First-principles data

compound & space group & case & method & remark & calculated band gap [eV] & measured \\
\hline
MoC & P63/mmc & on the lattice of MoN & PBEsol+SOC & - & 0.00 & unstrained MoC (NaCl type, Fm-3m): band gap = 0 eV (a metal, no gap) \\
cubic KCdF3 & Pm-3m & - & MS2 & - & 3.29 & - \\
In2GaAlS6 & P-6m2, hexagonal & pressurized to 1 GPa & HSE06@PBE & - & 1.35 & - \\
RhPtO4 & Cmmm, orthorhombic & - & vdW-DF & - & 0.00 & - \\
wurtzite-derived β-copper gallium oxide & - & biaxially strained by -1.5% in the (100) plane, cell otherwise fixed & hybrid DFT (HSE06) & - & 1.29 & unstrained CuGaO2 (Pna21): band gap = 1.47 eV (powder, diffuse reflectance absorption edge) \\
GaAl5Sb3As3 & Pm, monoclinic & [001] axis strained uniaxially by +1% & HSE06@PBE & - & 1.16 & - \\
SnWO5 & Pm, monoclinic & [001] axis strained uniaxially by +3.6% & HSE06@PBE & - & 1.98 & - \\
Mg2HgO3 & Immm, orthorhombic & - & WC & doubtful: the gap is so narrow that the bands may be crossed or inverted & 0.06 & - \\
TaNbO5 & P21/m & +2.25% shear strain between [010] and [100] & DFT (PBE) & - & 2.28 & - \\
TaMoN2 & P3m1, trigonal & +1% axial strain along [0001] at fixed cross-section & DFT (r2SCAN) & - & 0.00 & - \\
Hf2TaNbC4 & P2/m & - & revPBE & - & 0.00 & - \\
TaVW2S8 & Pmm2, orthorhombic & lattice fixed to that of TaNbW2S8 & DFT (r2SCAN) & - & 0.00 & - \\
GeSb2Te4 & - & sheet & hybrid DFT (HSE06) & doubtful: the step to a band edge, which was taken from another method's bands, may not hold here & 0.97 & - \\
Cd4Mg2S5Te & P3m1 & - & HSE03 & - & 1.03 & - \\
cubic Laves phase Pt2Y & - & - & DFT (r2SCAN) & - & 0.00 & band gap = 0 eV (C15, a metal, no gap) \\
V2SiC & P4/mmm, tetragonal & - & DFT-LDA & - & 0.00 & - \\